First-principles data

Task: estimate the LDA result for SnAg3(100) surface in No. 59 (7.1 Å film).
Answer: computed band gap 0.00 eV
As measured, bulk SnAg3 (Pmmn) has a band gap of 0 eV (a metal, no gap).

Task: estimate the SCAN result for a freestanding sheet of ordered Sb2Se1.5Te1.5 in No. 12 (1 layer).
Answer: computed band gap 0.71 eV
In experiments on bulk Sb2Se1.5Te1.5 (alloy), the optical gap is 0.09 eV (optical properties).

Q: What does revPBE+D3(BJ) give for Au5Li2(100) surface in No. 12 (14.0 Å film)?
A: The computed band gap is 0.00 eV.

Task: estimate the PW91 result for the (010) surface of PtZnGa2Al2 in R3m (4.2 Å film).
Answer: computed band gap 0.00 eV

Task: estimate the GLLB-SC result for Li2TeO3 in No. 15.
Answer: computed band gap 5.40 eV

Task: estimate the PBEsol result for rutile MgF2(110) surface in No. 136 (13.1 Å film).
Answer: computed band gap 5.95 eV
In experiments on bulk MgF2 (P42/mnm), the band gap is 12.4 eV (reflectance).

Task: estimate the HSE06@PBE result for α-AlLiO2(11-20) surface in No. 166 (7.1 Å film).
Answer: computed band gap 4.92 eV

Task: estimate the rSCAN result for hexagonal-diamond Ge(0001) surface (6.7 Å film, hydrogen-capped).
Answer: computed band gap 0.66 eV

Q: What does HSE06@PBE give for the (11-20) surface of K2PtC2 in P-3m1 (5.2 Å film)?
A: The computed band gap is 1.41 eV.

Task: estimate the HSE06@PBE result for orthorhombic PbF2(001) surface (7.6 Å film).
Answer: computed band gap 5.71 eV
Experiment gives bulk PbF2 (CaF2 type, Fm-3m) a band gap of 5.0 eV (approximate).

Q: What does HSE06 give for α-cristobalite SiO2(100) surface (10.2 Å film)?
A: The computed band gap is 3.80 eV.
As measured, bulk SiO2 (phase not stated) has a band gap of 9.0 eV (300 K).

Q: What does PBE give for the (010) face of cotunnite (PbCl2) in No. 62 (9.0 Å film)?
A: The computed band gap is 3.58 eV.
Experiment gives bulk PbCl2 (orthorhombic, Pnma) a band gap of 4.86 eV (5 K, from n=1 and n=2 excitons, assumed hydrogenic, exciton series).

Task: estimate the LDA result for a (11-20) film of TaN (about 7 Å thick, with Mo for the outermost Ta).
Answer: computed band gap 0.00 eV

Task: estimate the PBEsol result for a (100) thin film of ordered NiGe0.5Si0.5 (about 9 Å thick).
Answer: computed band gap 0.00 eV

Task: estimate the HSE06@PBE result for a sheet of W2Mo2S5Se3 in Cm (1 layer).
Answer: computed band gap 2.22 eV

Task: estimate the PBE+rVV10L result for zinc-blende AlP in No. 216.
Answer: computed band gap 1.55 eV
When it is measured, the band gap is 2.42 eV (298 K).